Calculated properties

1. tetragonal Ta<sub>4</sub>Re (I4/m), at 10 GPa: r²SCAN average volume per atom 16.6 Å^3/atom
2. tetragonal Ni<sub>4</sub>Cu<sub>3</sub> (I4/mmm), -0.75% biaxial strain in the (001) plane: HSE06 net spin moment 0.44 Bohr magnetons per atom
3. Cs2HfO3 (Cmcm): MACE-MPA-0 (machine-learned potential) average volume per atom 22.3 Å^3/atom
4. hexagonal HfNi<sub>7</sub> (P-6m2): HSE06 (remark: doubtful: the cell isn't fully relaxed) average volume per atom 12.3 Å^3/atom
5. rhombohedral HfZrCSi (R3m): r²SCAN D(E) averaged from about 0.2 eV below to about 0.2 eV above E<sub>F</sub> 0.346 states/eV per atom, mean magnitude of the group velocity on the Fermi surface 6.040 10⁵ m/s
6. SnWO5 (C2), +1% uniaxial strain along [010]: MACE-MPA-0 (machine-learned potential) energy difference ΔE with respect to the unstrained lattice 0.528 meV atom⁻¹, tension-positive uniaxial stress 1.329 GPa
7. tetragonal Sc<sub>5</sub>GaTe<sub>4</sub> (I4/m), at 0.5 GPa: PET-OMat-S (machine-learned potential) average volume per atom 24.8 Å^3/atom
8. 2H-WSe<sub>2</sub>: LDA electron band mass 0.49 m_e
9. InGa<sub>2</sub>TeSe<sub>2</sub>, isolated sheet: WC (remark: doubtful) electron affinity χ 3.99 eV
10. rhombohedral Mn<sub>2</sub>CrGeS<sub>6</sub> (R3), +4.5% uniaxial strain along [0001]: SOGGA11 D(E) averaged from about 0.2 eV below to about 0.2 eV above E<sub>F</sub> 0.490 states/eV per atom, degree of spin polarisation around E<sub>F</sub> -85.05 %, largest atomic spin magnetic moment 2.426 μB
11. orthorhombic In<sub>2</sub>B<sub>2</sub>N<sub>3</sub>P (Imm2): PET-OMat-S (machine-learned potential) lowest zone-centre optic mode frequency (negative when imaginary) -367.1 cm^-1
12. monoclinic C<sub>2</sub>H<sub>6</sub>N<sub>4</sub>Se<sub>2</sub> (P2<sub>1</sub>/c): PBEsol+D3(BJ) (remark: doubtful) electron band mass 3.94 m_e
13. trigonal CsSnPBr<sub>6</sub> (P312): vdW-DF-cx hole effective mass (harmonic mean over directions) 5.001 m_e
14. LiNbO3-type ZnTiO<sub>3</sub>: PBEsol average volume per atom 10.2 Å^3/atom
15. cubic MgLuCu<sub>2</sub> (Fm-3m): HSE06 enthalpy of formation -0.18 eV per atom
16. tetragonal B<sub>5</sub>N<sub>4</sub>P (I-4m2): MACE-MPA-0 (machine-learned potential) (remark: doubtful: it relaxed to a cell whose proportions differ from the given one's by over 8%; without LO-TO splitting) highest-frequency Γ mode without LO–TO splitting 1039 cm^-1
17. monoclinic WO3 (P21/c), +1.5% shear strain between [010] and [001]: HISS electron band mass 0.42 m_e [measured: unstrained WO3 (P21/c): electron mass = 0.9 m_e (298 K, approximate value)]
18. monoclinic VSnSe<sub>4</sub> (C2/m): rev-vdW-DF2 average Sn-site bond length (6 nearest neighbors) 2.756 Å
19. Au2SnBi (Pmmn): PBEsol average volume per atom 23.7 Å^3/atom
20. monoclinic Ni<sub>3</sub>Sn<sub>4</sub> (C2/m), -2.4% uniaxial strain along [100]: PBEsol average volume per atom 17.3 Å^3/atom [measured: unstrained Ni3Sn4 (C2/m): volume = 17.86 Å³/atom (diffraction)]
21. tetragonal MgHg<sub>4</sub>Se<sub>2</sub>Te<sub>3</sub> (I-4m2): SevenNet-l3i5 (machine-learned potential) lowest zone-centre optic mode frequency (negative when imaginary) 15.74 cm^-1
22. orthorhombic Mg<sub>2</sub>Ge (Pnma), +1.6% biaxial strain in the (001) plane: SCAN D(E) averaged from about 0.4 eV below to about 0.4 eV above E<sub>F</sub> 0.177 states/eV per atom
23. rhombohedral Ge<sub>4</sub>Se<sub>3</sub>Te (R3m): r²SCAN average volume per atom 27.5 Å^3/atom
24. trigonal CdS (P3m1), on the lattice of HgS: r²SCAN hole effective mass (harmonic mean over directions) 0.379 m_e [measured: unstrained CdS (P63mc): hole mass = 0.8 m_e (300 K)]
25. KNaMnH6 (P42/mmc): PET-OMat-S (machine-learned potential) average volume per atom 13.3 Å^3/atom
26. rhombohedral NaLi<sub>2</sub>Rh<sub>3</sub>S<sub>6</sub> (R-3), +1.6% uniaxial strain along [0001], other dimensions held: r²SCAN (remark: doubtful) electron band mass 0.43 m_e
27. Zr3CrSi4C8 (P1): PBEsol average volume per atom 12.0 Å^3/atom
28. rhombohedral CaCu<sub>2</sub>Al (R-3m): SevenNet-l3i5 (machine-learned potential) enthalpy of formation -0.24 eV per atom
29. tetragonal V<sub>5</sub>MoSi<sub>2</sub> (P-4m2): mBEEF average volume per atom 13.0 Å^3/atom
30. rhombohedral Tl<sub>2</sub>O (R-3m), +1.5% uniaxial strain along [11-20]: r2SCAN+D3(BJ) average volume per atom 23.0 Å^3/atom [measured: unstrained Tl2O (R-3m): volume = 22.51 Å³/atom (diffraction)]
31. cinnabar-type HgSe (P3221), +3.6% shear strain between [11-20] and [1-100]: optB88-vdW electron band mass 0.59 m_e [measured: unstrained HgSe (zinc blende, F-43m): electron mass = 0.03 m_e]
32. orthorhombic TiNb<sub>3</sub>C<sub>4</sub> (Pmm2), on the lattice of TiNb3B4: r²SCAN D(E) averaged from about 0.2 eV below to about 0.2 eV above E<sub>F</sub> 0.469 states/eV per atom